DFT results

crystal & symmetry & case & theory & remark & result & measured \\
\hline
Y2TaP3O & Immm & - & r²SCAN & - & electronic DOS in a window of about ±0.2 eV centered on the Fermi energy 0.079 states/eV per atom & - \\
C4H12Br4FeAs & F-43m & at 3 GPa & rVV10 & - & orientationally averaged effective hole mass (harmonic average) 0.795 mₑ; maximum site-projected spin moment 3.626 μB & - \\
YSc2Pd3 & P4/mmm & at 10 GPa & AM05 & - & electronic DOS in a window of about ±0.2 eV centered on the Fermi energy 0.663 states/eV per atom & - \\
Hf4CrCN4 & I4mm & - & GGA-PBEsol & - & volume per atom 11.1 Å³ per atom & - \\
Ca2Ta2O7 & C2/m & - & M05-2X & - & theoretical minimum direct band gap 9.563 eV & - \\
SrCuSeF & P4/nmm & - & HSE & - & theoretical electronic band gap 2.43 eV & SrCuSeF (P4/nmm): optical gap = 2.8 eV (at an unstated temperature, by optical transmission, on a film) \\
CaMg2Ag4 & I4/mmm & - & PBEsol+D3 & doubtful & electronic DOS in a window of about ±0.2 eV centered on the Fermi energy 0.342 states/eV per atom & - \\
Hf5MnCo4 & P4/mmm & - & r²SCAN & - & net magnetic moment μ 0.32 μB per atom & - \\
MnFe2SiGe & P2/m & - & HSE & - & theoretical electronic band gap 0.00 eV & - \\
RbIrS2 & P-3m1 & - & HSE & - & formation energy per atom -0.83 eV per atom & - \\
Ca3AsBrCl2 & P4/mmm & - & GGA-PBEsol & - & theoretical electronic band gap 1.57 eV & - \\
CdZn7 & Fm-3m & - & BLYP & - & volume per atom 17.8 Å³ per atom & - \\
C5H8F4N2O & C2/c & -0.75% biaxial strain in the (001) plane & r2SCAN+rVV10 & doubtful & average electron effective mass 2.87 mₑ & - \\
ZrMoSi & I4/mmm & - & TM & - & formation energy per atom -0.75 eV per atom & - \\
CaHfN2O8 & P-3 & - & mBJ & doubtful & average electron effective mass 3.07 mₑ & - \\
TiBrI2 & Ama2 & +3% uniaxial strain along [010] & LDA & doubtful: the k-mesh, or the interpolation on it, may be too coarse & net magnetic moment μ 0.12 μB per atom & - \\